PBEsol gives CaGa6Ni [P4/mmm, tetragonal] (at the lattice parameters of CaAuGa6) a resistivity from phonons at 300 K (in the basal plane) of 15.49 μΩ cm, a resistivity from phonons at 300 K (along c) of 46.26 μΩ cm, an electron-phonon coupling constant λ of 0.546 and an electrons' mean free path at 300 K of 7.379 nm.
r2SCAN predicts that Ti3MoN4 [P-6m2] (on the lattice of W3MoN4) has a resistivity from phonons at 300 K (in the basal plane) of 65.17 μΩ cm, a resistivity from phonons at 300 K (along c) of 74.11 μΩ cm, an electron-phonon coupling constant λ of 0.534 and an electrons' mean free path at 300 K of 2.820 nm.
r2SCAN predicts that AlNTi2 [R3m, rhombohedral] has a resistivity from phonons at 300 K (in the basal plane) of 14.73 μΩ cm, a resistivity from phonons at 300 K (along c) of 34.78 μΩ cm, an electron-phonon coupling constant λ of 0.270 and an electrons' mean free path at 300 K of 8.061 nm. Experiment gives AlNTi2 (MAX phase, P63/mmc) a resistivity of 25 μΩ cm (300 K, residual resistivity ratio 8.5). Experiment gives AlNTi2 (P63/mmc) a resistivity of 25 μΩ cm (300 K, residual resistivity ratio 8.6).
r2SCAN gives Al2InZn2 [I4/mmm, tetragonal] a resistivity from phonons at 300 K (in the basal plane) of 6.093 μΩ cm, a resistivity from phonons at 300 K (along c) of 18.52 μΩ cm, an electron-phonon coupling constant λ of 0.487 and an electrons' mean free path at 300 K of 14.07 nm.
PBEsol gives AuPd [P3m1, trigonal] a resistivity from phonons at 300 K (in the basal plane) of 7.861 μΩ cm, a resistivity from phonons at 300 K (along c) of 10.53 μΩ cm, an electron-phonon coupling constant λ of 0.192 and an electrons' mean free path at 300 K of 14.63 nm. As measured, AuPd (alloy, Fm-3m) has a resistivity of 23.53 μΩ cm (293 K, recommended value from a critical evaluation of measurements).
r2SCAN gives NbPt2Zn3 [P4/mmm] a resistivity from phonons at 300 K (in the basal plane) of 9.930 μΩ cm, a resistivity from phonons at 300 K (along c) of 12.78 μΩ cm, an electron-phonon coupling constant λ of 0.222 and an electrons' mean free path at 300 K of 18.24 nm.
r2SCAN gives AgCu2Mg [P4/mmm, tetragonal] (at the lattice parameters of MgRhCu2) a resistivity from phonons at 300 K (in the basal plane) of 2.964 μΩ cm, a resistivity from phonons at 300 K (along c) of 3.378 μΩ cm, an electron-phonon coupling constant λ of 0.189 and an electrons' mean free path at 300 K of 25.11 nm.
r2SCAN predicts that AsCaCuN [P4/nmm, tetragonal] has a resistivity from phonons at 300 K (in the basal plane) of 10.82 μΩ cm, a resistivity from phonons at 300 K (along c) of 195.7 μΩ cm, an electron-phonon coupling constant λ of 0.234 and an electrons' mean free path at 300 K of 13.31 nm.
r2SCAN gives LaNiPtSn [R3m, rhombohedral] a resistivity from phonons at 300 K (in the basal plane) of 18.25 μΩ cm, a resistivity from phonons at 300 K (along c) of 74.97 μΩ cm, an electron-phonon coupling constant λ of 0.470 and an electrons' mean free path at 300 K of 6.373 nm.
r2SCAN gives AlCu6Mg [P-6m2, hexagonal] (at the lattice parameters of Cu6ZnAl) a resistivity from phonons at 300 K (in the basal plane) of 5.564 μΩ cm, a resistivity from phonons at 300 K (along c) of 3.515 μΩ cm, an electron-phonon coupling constant λ of 0.232 and an electrons' mean free path at 300 K of 21.91 nm.
r2SCAN predicts that In3Ir2Sc3 [P-62m, hexagonal] (at the lattice parameters of Ti3Ir2In3) has a resistivity from phonons at 300 K (in the basal plane) of 31.90 μΩ cm, a resistivity from phonons at 300 K (along c) of 13.90 μΩ cm, an electron-phonon coupling constant λ of 0.372 and an electrons' mean free path at 300 K of 6.743 nm.
r2SCAN gives TiRhIr2Al8 [P4/mmm] a resistivity from phonons at 300 K (in the basal plane) of 69.61 μΩ cm, a resistivity from phonons at 300 K (along c) of 64.34 μΩ cm, an electron-phonon coupling constant λ of 0.533 and an electrons' mean free path at 300 K of 5.534 nm.